Simulation summary

Compound; Space group; Case; Method; Remark; Result; experimental value
HfSe₃; P2₁/m, monoclinic; (001) biaxial strain, ε = -0.5%; rVV10; without LO-TO splitting; highest phonon wavenumber at q = 0 (without LO–TO splitting) 256 cm-1; unstrained HfSe3 (P21/m): highest zone-centre phonon 296 cm⁻¹ (298 K, Ag mode, Raman)
Nb₂Pd; I4/mcm, tetragonal; (001) biaxial strain, ε = -1.6%; r²SCAN; -; ε_zz (z normal to the (001) plane) 1.221 %; -
AuCaInPt; R3m, rhombohedral; -; SevenNet-l3i5 (machine-learned potential); -; softest optical mode frequency at q = 0 (negative if unstable) 60.36 cm-1; -
m-HfO₂; -; -; HSE06+BSE; -; refractive index at 589 nm including excitonic effects 2.219; HfO2 (monoclinic, P21/c): refractive index 2.01 (film, at 550 nm, spectroscopic ellipsometry)
Sc3TaO7; C2221; -; PBEsol; -; "volumetric mass density 5.612 g/cc; average nearest-neighbour interatomic distance 2.011 angstrom; lattice parameter along the a axis 7.197 angstrom; b 9.976 angstrom; c 7.052 angstrom; d_avg (Sc site to first-shell neighbours) 2.263 angstrom"; -
Br₄ClNbRb₂Se; I4mm, tetragonal; -; r²SCAN; doubtful; orientationally averaged effective hole mass (harmonic average) 1.316 m_0; -
Pd3Si; C2/m; -; PBEsol; -; bulk modulus 185 GPa; -
As₃La₄Sb; Pm3̄m, cubic; -; SCAN; doubtful: it includes the strain energy of another functional's geometry; E_mix (ref. LaSb and LaAs, both Fm3̄m) 37.16 meV/atom; -
CuInSn; P42/mmc; -; PET-MAD-S 1.6 (machine-learned potential); without LO-TO splitting; highest phonon wavenumber at q = 0 (without LO–TO splitting) 163 cm-1; -
wolframite-type ScTaO4; P2/c; -1% uniaxial strain along [100]; HSE06; -; calculated E_g (direct) 5.792 eV; -
Cl₆CsRe; R3̄, rhombohedral; -; r²SCAN; -; volume 28.7 Å3/atom; -
BiS₂Se₂Tl₂Y; P2/m, monoclinic; -; r²SCAN; -; "average nearest-neighbor distance around S (CN = 6) 3.076 angstrom; average nearest-neighbor distance around Se (CN = 6) 3.064 angstrom"; -
Pt5AgSi; P4/mmm; -; HISS; -; density of states within about 0.2 eV of the Fermi energy 0.564 states/eV per atom; -
AlBCr₂; P6₃/mmc, hexagonal; +1.6% strain along [112̄0], no Poisson relaxation; HSE06; -; "density of states within about 0.2 eV of the Fermi energy 0.187 states/eV per atom; E(ε) − E(0) 1.765 meV/atom; uniaxial stress σ (positive in tension) 3.687 GPa"; -
Cd₃MgS₂Se₂; R3m, rhombohedral; (0001) biaxial strain, ε = +1%; r²SCAN; -; "E(ε) − E(0) 1.758 meV/atom; mean biaxial stress (tension positive) 1.319 GPa"; -
Ta2WCN2; Amm2; -; OFR2; -; density of states within about 0.2 eV of the Fermi energy 0.074 states/eV per atom; -
Cd₂Hg₃S₃Se₂; Imm2, orthorhombic; -; r2SCAN+rVV10; -; formation energy from the elements -0.45 eV per atom; -
FeGdMnSi₂; I4̄m2, tetragonal; -; PBEsol; -; "density of states within about 0.4 eV of the Fermi energy 0.696 states/eV per atom; spin polarization near the Fermi level -30.70 %; ω_max(Γ) of the simulation cell 416.0 cm-1; largest single-site spin moment (m_max) 6.972 Bohr magnetons"; -
hcp Au; P63/mmc; -1% uniaxial strain along [11-20]; r²SCAN; without LO-TO splitting; highest phonon wavenumber at q = 0 (without LO–TO splitting) 134 cm-1; -
Al₃Rh; Pm3̄n, cubic; -; r²SCAN; -; "electron-phonon coupling constant λ 0.139; electronic MFP λ_e (T = 300 K) 20.15 nm"; -
InGa3Te10; Cm; -; LDA; -; average electron effective mass 0.29 m_0; -
HfLuN; P6̄m2, hexagonal; -; HSE06; -; volume 16.8 Å3/atom; -
Cd₂MgS₆Zn₃; P1, triclinic; -; PBEsol; without LO-TO splitting; highest phonon wavenumber at q = 0 (without LO–TO splitting) 364 cm-1; -
TaWMoRh; P4mm; -; PBEsol; -; "density of states within about 0.2 eV of the Fermi energy 0.907 states/eV per atom; mean Fermi speed 3.472 10⁵ m/s; G_VRH 91.83 GPa; Young's modulus E in the Hill approximation 247.6 GPa; single-crystal elastic constant C11 375.1 GPa; single-crystal elastic constant C12 242.1 GPa"; -